With r²SCAN, we obtain for La3RuCu in P-1 a formation energy of -0.20 eV atom⁻¹.
Calculations on RbFrAt2O6 in Pm with r²SCAN yield a formation energy of -0.94 eV atom⁻¹.
With r²SCAN, we obtain for InCa3As2N in Immm a formation energy of -1.05 eV atom⁻¹.
Calculations on GaInY2 in P4/mmm with r²SCAN yield a formation energy of -0.62 eV atom⁻¹.
Calculations on SnZn3Ba2 in Fmmm with r²SCAN yield a formation energy of -0.39 eV atom⁻¹.
With r2SCAN+rVV10, we obtain for Ba4SeSI2 in P2/m a formation energy of -2.03 eV atom⁻¹.
Calculations on Al3CuRhCoHf3 in P-6 with r²SCAN yield a formation energy of -0.64 eV atom⁻¹.
With r2SCAN+rVV10, we obtain for Sn2CdSrCl8 in P-1 a formation energy of -1.64 eV atom⁻¹.
Calculations on Sn2Au15Ba2 in R-3m with r²SCAN yield a formation energy of -0.31 eV atom⁻¹.
With r²SCAN, we obtain for InCuSr in P2_1/m a formation energy of -0.31 eV atom⁻¹.
With r2SCAN+rVV10, we obtain for CaGeBi in Cmcm a formation energy of -0.49 eV atom⁻¹.
Calculations on Au2Rb5I in I4/mcm with r²SCAN yield a formation energy of -0.55 eV atom⁻¹.
With r2SCAN+rVV10, we obtain for MnRb2Se2S in P-1 a formation energy of -1.05 eV atom⁻¹.
With r²SCAN, we obtain for Sc3Tl2KF12 in R-3m a formation energy of -3.62 eV atom⁻¹.
With r²SCAN, we obtain for PdPbTeO6 in P-31c a formation energy of -0.99 eV atom⁻¹.
With r2SCAN+rVV10, we obtain for BiLa3Cs4S8 in R-3m a formation energy of -1.88 eV atom⁻¹.
With r²SCAN, we obtain for rhombohedral perovskite barium cerium oxide a formation energy of -3.42 eV atom⁻¹. Measurements on BaCeO3 (Pnma) find a formation enthalpy of -1690 kJ/mol (298.15 K, solution calorimetry in HCl + KI).
With r²SCAN, we obtain for Sn3PdIr2Y3 in P-62m a formation energy of -0.92 eV atom⁻¹.
With r²SCAN, we obtain for Ca3Ir4Ga7 in C2/m a formation energy of -0.59 eV atom⁻¹.
Calculations on C10H10Br6N2O2U in P-1 with r2SCAN+rVV10 yield a formation energy of -0.48 eV atom⁻¹.
With r²SCAN, we obtain for Sr2YNbO6 in C2/m a formation energy of -3.38 eV atom⁻¹.
With r²SCAN, we obtain for Rh2Ir3S8 in C2/m a formation energy of -0.47 eV atom⁻¹.
Calculations on PaInCoS3 in Cmcm with r²SCAN yield a formation energy of -1.12 eV atom⁻¹.
Calculations on Pt2ZrHfLa2 in Ibam with r²SCAN yield a formation energy of -0.92 eV atom⁻¹.